Calculated properties

formula & space group & system & expt. & theory & remark & computed direct gap Eg,dir [eV] \\
\hline
trigonal ordered In0.5Al0.5N & P3m1, No. 156 & +0.75% axial strain in the [1-100] direction & In0.5Al0.5N (alloy, wurtzite, P63mc): optical gap = 2.56 eV (film, sputtered on sapphire, degenerate n-type 10^20-10^21 cm-3, Burstein-Moss shifted) & HSE06@PBE & - & 2.063 \\
FeSi-type ruthenium monosilicide & - & +1% isotropic strain within the (001) plane & unstrained RuSi (P213): band gap = 0.26 eV (electrical transport) & HSE06 & doubtful: the step to a band edge, which was taken from another method's bands, may not hold here & 0.737 \\
monoclinic lithium metaniobate & C2/c, No. 15 & - & LiNbO3 (R3c): smallest direct gap = 3.9 eV (single crystal, 298 K, direct transition) & PBE0@PBE & - & 6.371 \\
orthorhombic Ca2Si & Pnma & +5.4% shear strain between [100] and [010] & unstrained Ca2Si (Pnma): band gap = 0.9 eV (298 K) & GW (G0W0@PBE) & - & 0.606 \\
rhombohedral MoSTe & R3m, No. 160 & -1% axial strain in the [1-100] direction & - & HSE06@PBE & - & 1.921 \\
W4S5Se3 & Cm & Cm order with 45% unlike pairs & - & HSE06@PBE & - & 1.822 \\
β-trisilicon tetranitride & - & relaxed from P63 & Si3N4 (cubic spinel, Fd-3m): band gap = 4.8 eV (powder, soft X-ray absorption and emission spectroscopy) & vdW-DF-cx & - & 4.310 \\
Sn3SSe5 & P3m1 & -1.5% uniaxial strain along [0001] & unstrained Sn3SSe5 (alloy, P-3m1): optical gap = 1.41 eV (300 K, piezoreflectance) & HSEsol & - & 1.379 \\